Simulation summary

| Crystal | Space group | Case | Method | Mean atomic volume [Å³/atom] | measured |
|---|---|---|---|---|---|
| orthorhombic SrBa$_2$O$_3$ | Cmcm, No. 63 | - | rigid-ion Morse (force field) | 20 | - |
| tetragonal SnTi$_2$Zr$_2$Sb | I4mm, No. 107 | - | r2SCAN+SOC | 21 | - |
| tetragonal MgLuNO | P4/mmm, No. 123 | (110) biaxial strain, ε = +1% | DFT (r2SCAN) | 12 | - |
| Ag2Ga2S3Se | C2 | - | DFT (LDA) | 21 | - |
| monoclinic InAg$_2$Zr | P2/m, No. 10 | - | BEEF-vdW | 21 | - |
| tetragonal ordered Ba$_{0.8}$Ca$_{0.2}$Te | I4/mmm, No. 139 | - | PBE0 | 42 | - |
| C15 Co$_2$Ti | Fd$\bar{3}$m, No. 227 | (110) biaxial strain, ε = +2% | DFT-PBEsol | 12 | unstrained Co2Ti (Fd-3m): volume = 12.55 Å³/atom (diffraction) |
| InNbO3 | P4mm | - | hybrid DFT (HSE06) | 17 | - |
| tetragonal SnCu$_2$BeSe$_4$ | I$\bar{4}$, No. 82 | - | hybrid DFT (HSE06) | 22 | - |
| Mn2AuGe | P4/mmm | - | hybrid DFT (HSE06) | 17 | - |
| rhombohedral Al$_2$In$_3$N$_3$As$_2$ | R3m, No. 160 | - | BLYP | 19 | - |
| La3SnO | Pm-3m | - | SevenNet-l3i5 (machine-learned potential) | 26 | - |